Formula & Symmetry & Method & Volume [Å³ per atom] & measured \\
\hline
HfZrTi2O8 & Pm & r2SCAN & 18.5 & - \\
Sn$_2$Ge$_2$TeSe$_3$ & Pm, monoclinic & rev-vdW-DF2 & 26.5 & - \\
ordered NbAs$_{0.5}$P$_{0.5}$ & Imm2, orthorhombic & r2SCAN & 16.8 & - \\
Ga2AlSb3 & Imm2 & PBEsol & 28.8 & - \\
AlGa3P4 & P-43m & revPBE & 21.6 & - \\
Ga$_2$Al$_2$NAs$_3$ & C2, monoclinic & GFN1-xTB (tight binding) & 19.5 & - \\
SnGe3O8 & C2 & MACE-MPA-0 (machine-learned potential) & 17.3 & - \\
Bi$_4$SeS$_4$Te & Cm, monoclinic & PBE+D3 & 28.2 & - \\
InPtLa & P$\bar{6}$2m, hexagonal & PBEsol & 23.2 & - \\
In2AlAs3 & Cc & PBE & 27.3 & - \\
SnBa$_3$O$_5$ & I4/mcm, tetragonal & r2SCAN & 18.5 & - \\
GaInSeTe & R3m, rhombohedral & PBE+D3(BJ) & 29.6 & - \\
vacancy-ordered double perovskite Rb2PdCl6 & Fm-3m & PBEsol & 26.2 & volume 27.69 Å³/atom (diffraction) \\
TiO2 & P3121 & r2SCAN & 19.7 & TiO2 (P42/mnm): volume 10.38 Å³/atom (diffraction) \\
hexagonal vanadium disilicide & - & PBEsol & 12.5 & volume 12.82 Å³/atom (diffraction) \\
GaInO$_3$ & R32, rhombohedral & r2SCAN+D3(BJ) & 11.1 & GaInO3 (P63/mmc): volume 11.42 Å³/atom (diffraction) \\